Simulation summary

Within r²SCAN, K3TaSeTe3 (space group R3m) is found to have a reciprocal of the direction-averaged inverse hole effective mass of 0.711 m₀. Within SevenNet-0 (machine-learned potential), TaPt3 (space group Pm-3m) is found to have a V/N of 16 Å³/atom. When TaPt3 (Pmmn) is measured, the volume is 15.39 Å³/atom (diffraction). CZTS (Cu2ZnSnS4) (space group I-4) ([110] axis strained uniaxially by -2.4%) was studied in GGA-PBEsol, where its V/N equals 19 Å³/atom. When unstrained Cu2ZnSnS4 (I-4) is measured, the volume is 20.02 Å³/atom (293 K, diffraction). NiRu3Co2 (space group Amm2) (+3% (100) biaxial strain) was studied in r²SCAN, where its maximum first-shell Ru–neighbour separation r_max equals 2.782 Å and its perpendicular strain ε_⊥ along the (100) normal equals -2.152 %. digallium pentatelluride (Ga2Te5) (space group I4/m) (shear strain of +3.38% between the [001] and [100] directions) was studied in SCAN (remark: doubtful), where its electron effective mass equals 0.20 m₀. Within r²SCAN, ZnIn2GeO6 (space group P-6m2) is found to have a calculated electronic band gap of 0.0 eV. Within evGW0@r²SCAN, Ca5MgTe5S (space group Cm) ((100) plane strained biaxially by +1.5%, remaining dimensions unchanged) is found to have a calculated minimum direct band gap of 3.513 eV. Ti6C3S2 (space group C2/m) (+2% (100) biaxial strain) was studied in r²SCAN, where its maximum first-shell C–neighbour separation r_max equals 2.185 Å and its perpendicular strain ε_⊥ along the (100) normal equals -1.367 %. Within SevenNet-l3i5 (machine-learned potential), ordered In0.5Sc0.5N (space group P-6m2) is found to have a V/N of 14 Å³/atom. InAl4NSb4 (space group I-4) (at 1 GPa) was studied in HSE06, where its V/N equals 24 Å³/atom. MgPb3Sn2Te6 (space group P3m1) was studied in vdW-DF2 (remark: doubtful), where its electron effective mass equals 0.18 m₀. Within r²SCAN, PtCo3Ni (space group R3m) (+1.5% [010] uniaxial strain, lateral dimensions fixed) is found to have a density of states N(E) averaged over approximately E_F ± 0.2 eV of 0.963 states/eV per atom, a spin polarisation near the Fermi level of -71.12 % and a max. atomic spin moment m_s of 1.973 μ_B. Within GFN1-xTB (tight binding), GaAl4P4As (space group I-4) is found to have a V/N of 22 Å³/atom. L12 Cu3Au (space group Pm-3m) was studied in LDA, where its density of states N(E) averaged over approximately E_F ± 0.2 eV equals 0.273 states/eV per atom, its Voigt–Reuss–Hill shear modulus equals 57.53 GPa, its Hill Young's modulus E_H equals 157.0 GPa, its single-crystal elastic constant C11 equals 227.1 GPa, its single-crystal elastic constant C12 equals 176.5 GPa and its single-crystal elastic constant C44 equals 98.77 GPa. In experiments on Cu3Au (Pm-3m), the C11 is 190.7 GPa (single crystal), the C12 is 138.3 GPa (fcc, single crystal, ordered) and the C44 is 66.3 GPa (single crystal). In experiments on Cu3Au (fcc, Fm-3m), the Young's modulus is 114.74 GPa (polycrystal). yttrium oxytelluride (Y2O2Te) (space group I4/mmm) (+2% (110) biaxial strain) was studied in r²SCAN, where its V/N equals 20 Å³/atom. Within r²SCAN, Sr2RhCoN (space group P4/mmm) is found to have a V/N of 22 Å³/atom. Within r²SCAN, Fe11Si (space group Cmmm) is found to have a net magnetic moment μ of 2.3 μ_B/atom. FeSc2Si2 (space group P4/mbm) was studied in GGA-PBEsol, where its net magnetic moment μ equals 0.2 μ_B/atom. PdAu5Zn4 (space group Cmmm) was studied in PET-OMat-S (machine-learned potential), where its bulk elastic modulus equals 120 GPa. Mg5Zn (space group Pmma) was studied in GGA-PBEsol, where its V/N equals 21 Å³/atom. WNiRu (space group Cmmm) was studied in GGA-PBEsol, where its density of states N(E) averaged over approximately E_F ± 0.2 eV equals 1.048 states/eV per atom. Fe3Al (space group Fm-3m) (+1% biaxial strain in the (111) plane) was studied in LDA, where its density of states N(E) averaged over approximately E_F ± 0.2 eV equals 1.196 states/eV per atom, its mean carrier speed at the Fermi energy equals 1.831 10⁵ m/s, its spin polarisation near the Fermi level equals 10.64 %, its max. atomic spin moment m_s equals 2.186 μ_B, its MCA energy (positive for easy-axis anisotropy) equals -0.002 meV atom⁻¹ and its magnetocrystalline anisotropy energy density (positive for an easy axis) equals -0.029 MJ/m³. In the lab, unstrained Fe3Al (Fe3Al-type ordered, Fm-3m) shows a magnetic anisotropy constant of -0.019 MJ/m³ (80 K, K1, annealed, ordered). In the lab, unstrained Fe3Al (Fm-3m) shows an ordered moment of 2.14 μB (for Fe, Fe I site). LaCoPb (space group P4/nmm) was studied in r²SCAN (remark: doubtful), where its bulk elastic modulus equals 57 GPa. Within LDA, GeSe (space group P63/mmc) (-2.4% biaxial strain in the (10-10) plane) is found to have a V/N of 21 Å³/atom. In the lab, unstrained GeSe (Pnma) shows a volume of 22.91 Å³/atom (diffraction). C4H10O (space group P1) (at 1.5 GPa) was studied in r²SCAN+D3(BJ), where its V/N equals 7 Å³/atom. When C4H10O (P1) at ambient pressure is measured, the volume is 7.99 Å³/atom (110 K, diffraction). Within WC, Au3AgIn5 (space group I-4m2) is found to have a density of states N(E) averaged over approximately E_F ± 0.2 eV of 0.342 states/eV per atom. Within GGA-PBEsol, K3SeO4F (space group I4/mcm) (shear strain of +0.75% between the [100] and [001] directions) is found to have an E(ε) − E(0) of 0.083 meV atom⁻¹ and a shear component of the stress tensor of 0.172 GPa. Ca2Au2STeF2 (space group P4mm) was studied in rev-vdW-DF2, where its mass per unit volume equals 7.447 g/cm³, its mean nearest-neighbor separation equals 2.579 Å, its length of lattice vector a equals 4.000 Å, its c equals 9.362 Å and its average Au-site bond length (8 nearest neighbors) equals 2.837 Å. Ir2NbGe2 (space group I4/mmm) was studied in rev-vdW-DF2, where its density of states N(E) averaged over approximately E_F ± 0.2 eV equals 0.498 states/eV per atom. CI2Se4 (space group Pna21) (at 2 GPa) was studied in HSE06+D3, where its length of lattice vector a equals 21.60 Å, its cell length b equals 4.132 Å, its c equals 8.535 Å, its mass per unit volume equals 5.072 g/cm³, its mean nearest-neighbor separation equals 2.169 Å and its minimum first-shell coordination distance d_min of I equals 2.649 Å. SeO2Br2 (space group P4/mmm) was studied in r²SCAN, where its density of states N(E) averaged over approximately E_F ± 0.2 eV equals 0.627 states/eV per atom. Within MACE-MPA-0 (machine-learned potential), Mg2NiCd (space group Fm-3m) is found to have a lowest zone-center optical phonon frequency (negative if imaginary) of 75.72 cm⁻¹.